* Ru₂MoNb₃ in P4/mmm, tetragonal: r2SCAN (remark: doubtful) density of states within about 0.2 eV of the Fermi level 0.707 states/eV per atom
* Co₃Fe₂ in P3m1, trigonal: PBEsol volume 10.7 Å³ per atom
* FeTi2Si2 in P4/mbm, +1.5% biaxial strain in the (100) plane: PET-OMat-S (machine-learned potential) energy relative to the unstrained cell 4.597 meV/atom, mean in-plane stress, positive in tension 3.389 GPa
* PbMg₂Se₂Te in Cmc2₁, orthorhombic, same cell size and shape as Mg₂CdSe₂Te: WC hole mass (harmonic mean over directions) 0.748 m_e
* CaSiBr₆ in R-3, rhombohedral: r2SCAN volume 28.8 Å³ per atom
* Pb₃C in Cmme, orthorhombic: optB88-vdW calculated band gap 0.00 eV
* arsenic monoselenide in P2₁/c, monoclinic, external pressure of 2 GPa: rev-vdW-DF2 electron effective mass 0.45 electron masses
* Cr₃B₄ in Immm, orthorhombic, external pressure of 12 GPa: LDA density of states within about 0.2 eV of the Fermi level 0.618 states/eV per atom
* Au5Cu3 in I4mm: MACE-MPA-0 (machine-learned potential) volume 15.9 Å³ per atom
* AgAu₅Sb in P4/mmm, tetragonal: PBEsol volume 19.1 Å³ per atom
* Al3Mo2Cu in P4/mmm: r²SCAN+D3(BJ)-ATM density of states within about 0.2 eV of the Fermi level 0.495 states/eV per atom
* dicobalt phosphide in Fm-3m, cubic: AM05 (remark: doubtful: it includes the strain energy of another functional's geometry) formation energy -0.68 eV per atom; vs measured: Co2P (Pnma): formation enthalpy = -196 kJ/mol (298 K)
* ZnHg₂SSe₂ in Cmc2₁, orthorhombic: PET-MAD-S 1.6 (machine-learned potential) bulk modulus 54 GPa
* NbVSe4 in Pm: r²SCAN+D3(BJ) volume 21.5 Å³ per atom
* rock-salt hafnium monocarbide in Fm-3m, cubic: PBEsol calculated band gap 0.00 eV
* Mg2ZrPbO6 in R3, +3% biaxial strain in the (0001) plane, other dimensions held: r2SCAN (remark: doubtful) hole mass (harmonic mean over directions) 2.362 m_e
* AgCrP2S6 in P2/c, -2.4% uniaxial strain along [001]: r²SCAN+rVV10 (remark: not the ground state) electron effective mass 1.47 electron masses
* Bi₃Se₄ in R-3m, rhombohedral, external pressure of 0.5 GPa: rev-vdW-DF2 volume 28.7 Å³ per atom; vs measured: Bi3Se4 (R-3m) at ambient pressure: volume = 29.67 Å³/atom (diffraction)
* Mo₂W₃Ta₂ in R-3m, rhombohedral, under biaxial strain of -1% in the (0001) plane: r2SCAN density of states within about 0.2 eV of the Fermi level 0.374 states/eV per atom, energy relative to the unstrained cell 3.794 meV/atom, mean in-plane stress, positive in tension -3.781 GPa
* MoSn4C5 in P3m1: r²SCAN+rVV10 volume 15.4 Å³ per atom
* 1T-niobium disulphide: GFN1-xTB (tight binding) density of states within about 0.2 eV of the Fermi level 1.105 states/eV per atom, mean Fermi velocity 2.083 10⁵ m/s
* Cr₂U in Fd-3m, cubic: PBEsol volume 14.3 Å³ per atom
* WMo₂Ge₂ in P4/mbm, tetragonal: PBEsol lowest optical phonon at the zone centre (negative if imaginary) -85.99 cm⁻¹
* NiRu₃Si₄ in R3, rhombohedral: SevenNet-0 (machine-learned potential) bulk modulus 193 GPa